First-principles data

Crystal & Space group & Functional & Calculated band gap [eV] & measured \\
\hline
Ca15PbBi32O64 & C2/m & HSE06 & 2.39 & - \\
ZrSnSe4 & Imm2 & HSEsol & 0.92 & - \\
Zr3O3N2 & Cmcm & HSE06 & 4.09 & - \\
Cu2ZrSe3 & C2/m & HSE06 & 1.00 & - \\
BiMg2O2(PO4) & Cmcm & HSE06 & 5.09 & - \\
CdSbO2F & P21/c & r²SCAN+rVV10 & 3.15 & - \\
MgSc2O4 & Fd-3m & r²SCAN0 & 6.91 & - \\
FeTiTaO6 & P42nm & r2SCAN & 1.81 & - \\
ZnNiSi2O6 & C2/c & r²SCANh & 4.84 & - \\
RbNa5As2 & Immm & r²SCAN+rVV10 & 0.17 & - \\
La17CrSn6O36 & P1 & HSE06 & 3.00 & - \\
Sr3BiP & P21/c & r²SCAN+rVV10 & 0.81 & - \\
CrSiSe3 & R-3 & HSE06 & 2.06 & - \\
NaPdH2 & P4/mmm & r2SCAN & 0.00 & - \\
Lu2O2S & P-3m1 & HSE06 & 4.21 & optical gap 4.48 eV (at an unstated temperature, by diffuse reflectance, on a powder) \\
CuC6O4N6H4 & C2/m & r²SCAN+rVV10 & 1.86 & - \\
AgSn8W7O32 & P1 & HSE06 & 1.19 & - \\
MgSi23 & Pm-3n & HSE06 & 0.14 & - \\
BaO3 & Aea2 & HSE06 & 4.29 & - \\
CsCuO & I4/mmm & HSE06 & 2.41 & - \\
Y2Si2O7 & P21/c & HSE06 & 7.03 & - \\
V64AlSi31C32 & P-6m2 & r2SCAN & 0.00 & - \\
Zn7Ta8MoO28 & P1 & r2SCAN & 0.72 & - \\
Ag24RhSb7O32 & P1 & HSE06 & 0.87 & - \\